First-principles data

Calculations on 413 MAX phase AlN3Ti4 with LAK (remark: without LO-TO splitting) yield a highest optical phonon frequency at Γ of 602 cm^-1. In experiments on it, the highest zone-centre phonon is 596 cm⁻¹ (highest Raman-active mode, E1g, Raman spectroscopy).
With SCAN, we obtain for alpha-stannous oxide in P4/nmm a formation energy from the elements of -1.34 eV/atom. In experiments on SnO (P4/nmm), the formation enthalpy is -67.7 kcal/mol (291 K).
Calculations on cubic sodium chlorate with LAK yield a formation energy from the elements of -0.77 eV/atom. As measured, it has a formation enthalpy of -365.8 kJ/mol (cubic).
Calculations on YbB6 in Pm-3m (on the HSE06 structure) with HSE06 with spin-orbit coupling yield a calculated band gap of 0.00 eV. Experiment gives YbB6 (Pm-3m) a band gap of 0.3 eV (approximate, B 2p to Yb 5d).
With PET-OMat (a learned potential that was trained on PBE), at its own relaxed structure and not DFT's, we obtain for celestine (strontium sulphate) in Pnma a cell volume per atom of 13.4 Å³/atom. In the lab, it shows a volume of 12.83 Å³/atom (diffraction).
With r2SCANh, we obtain for BaNd2Ti3O10 in P21/m (remark: it relaxed far from the starting structure; 4f levels left out) a calculated band gap of 3.68 eV.
Calculations on α-lithium ferrophosphate with vdW-DF3-opt2 yield a formation energy from the elements of -2.06 eV/atom. Measurements on it find a formation enthalpy of -1616 kJ/mol (high-temperature drop calorimetry).
Calculations on tetragonal caesium superoxide in I4/mmm with PBE0 yield a cell volume per atom of 24.4 Å³/atom. When it is measured, the volume is 24.55 Å³/atom (diffraction).
With DFT-PBE, we obtain for tetragonal CoF2 (cobalt difluoride) in P42/mnm a formation energy from the elements of -1.73 eV/atom. Experimentally, it has a formation enthalpy of -666 kJ/mol (tetragonal).
With QSGW, we obtain for cubic TlCl (thallous chloride) in Pm-3m (after r2SCAN+rVV10 structural relaxation) a calculated smallest direct band-gap energy Eg,dir of 4.28 eV. In the lab, TlCl (Pm-3m) shows a smallest direct gap of 3.42 eV.
Calculations on LuCo3 in R-3m with DFT-PBEsol yield a formation energy from the elements of -0.22 eV/atom.
With BEEF-vdW, we obtain for cubic Mg2Si (dimagnesium silicide) in Fm-3m (remark: without LO-TO splitting) a highest optical phonon frequency at Γ of 275 cm^-1. When it is measured, the highest zone-centre phonon is 266.9 cm⁻¹ (300 K, infrared-active TO mode).
With PBE+D3, we obtain for M'-yttrium orthotantalate a formation energy from the elements of -3.32 eV/atom. Experiment gives YTaO4 (P2/c) a formation enthalpy of -2067 kJ/mol, or -3.571 eV/atom (M' monoclinic, powder, 298 K, oxide melt solution calorimetry with literature oxide enthalpies).
With DFT-r2SCAN, we obtain for L12 IrMn3 in Pm-3m a formation energy from the elements of -0.36 eV/atom.
Calculations on tetragonal EuSe2 (europium diselenide) in I4/mcm with vdW-DF3-opt2 yield a spin magnetic moment μS on the europium atom of 6.68 Bohr magnetons.
Calculations on chalcopyrite CdSnP2 in I-42d (on the r2SCAN+rVV10 structure) with LC-ωPBE yield a calculated band gap of 5.67 eV. Experimentally, CdSnP2 (I-42d) has a band gap of 1.17 eV.
With DFT-HSE06, we obtain for monoclinic CuF2 in P21/c a formation energy from the elements of -1.86 eV/atom. When it is measured, the formation enthalpy is -539 kJ/mol (298 K).
Calculations on cubic Ca3Cr2O12Si3 in Ia-3d with B3LYP yield a cell length a of 12.091 Å. When it is measured, a = 11.95 Å (uvarovite (garnet, S1_4)).
With DFT-HSE06, we obtain for tetragonal trinickel phosphide a formation energy from the elements of -0.49 eV/atom. In experiments on it, the formation enthalpy is -52.4 kcal/mol (298 K).
Calculations on filled skutterudite EuOs4Sb12 with PBE0 yield a cell length a of 9.310 Å. Measurements on it find a = 9.319 Å (X-ray diffraction).
Calculations on helvine (Be3Mn4O12SSi3) with r2SCAN+D4 yield a formation energy from the elements of -2.65 eV/atom.
With HSE06, corrected for spin-orbit coupling, we obtain for orthorhombic Se4Sn2Sr in Fdd2 (remark: it relaxed far from the starting structure) a formation energy from the elements of -0.91 eV/atom.
Calculations on CuHg(SeO3)2 in P21/c with LAK yield a formation energy from the elements of -0.81 eV/atom.
With BLYP, we obtain for rhombohedral Sb in R-3m (remark: it relaxed far from the starting structure; from a calculation that gave no moduli) a second-order elastic constant C11 of 27.3 GPa, a second-order elastic constant C12 of 5.7 GPa, a second-order elastic constant C13 of 0.0 GPa, a second-order elastic constant C33 of 0.2 GPa, a second-order elastic constant C44 of 0.1 GPa and a second-order elastic constant C66 of 10.8 GPa. Experimentally, it has a C11 of 99.4 GPa (295 K, quoted from Pace et al.), a C12 of 32.2 GPa (α-As type), a C13 of 26.4 GPa (single crystal, 298 K), a C33 of 42.7 GPa (trigonal, single crystal, 298 K, adiabatic), a C44 of 39.6 GPa (trigonal, single crystal, 298 K) and a C66 of 34.2 GPa (single crystal, 298 K).
With revPBE, we obtain for hexagonal ThSi2 (thorium disilicide) in P6/mmm a cell length a of 4.146 Å and a length of lattice vector c of 4.174 Å. Measurements on it find a = 4.136, c = 4.126 Å (AlB2 type, low-temperature form).
Calculations on grossite (CA2) with PBE+D3 yield a formation energy from the elements of -3.07 eV/atom. As measured, it has a formation enthalpy of -4004 kJ/mol, or -3.458 eV/atom (298 K).
Calculations on MnPSe3 in R-3 with B3LYP (remark: it relaxed far from the starting structure) yield a cell length a of 6.530 Å and a length of lattice vector c of 34.298 Å. In the lab, it shows a = 6.38, c = 20.023 Å (295 K, powder X-ray diffraction).
Calculations on monoclinic Ba2O11Te2V2 in P21/m (geometry optimized with r2SCAN) with r2SCAN with independent particles and HSE06's gap, where absorption reaches 1 per μm yield a calculated optical bandgap of 4.79 eV.
With rVV10, Reuss's bound, as under hydrostatic pressure, we obtain for natalyite (NaO6Si2V) a bulk modulus K of 109 GPa. In experiments on it, the bulk modulus is 114.7 GPa (single crystal, single-crystal XRD in diamond-anvil cell to 11 GPa).
With OFR2, we obtain for hcp thulium a cell length a of 3.525 Å and a length of lattice vector c of 5.461 Å. As measured, it has a = 3.538, c = 5.555 Å (hcp).
With DFT-PBE, we obtain for B1 samarium(II) telluride (4f states included as valence states) a longitudinal sound velocity of 3.17 km s⁻¹, a transverse sound velocity of 1.89 km s⁻¹ and a characteristic Debye temperature Θ of 185 K. Measurements on it find a Debye temperature of 151 K (NaCl type, 298 K, diffraction, X-ray Debye-Waller factors).
With BEEF-vdW, we obtain for Na2ZnSn2S6 in Fdd2 a calculated band gap of 1.75 eV. When it is measured, the band gap is 2.71 eV (orthorhombic).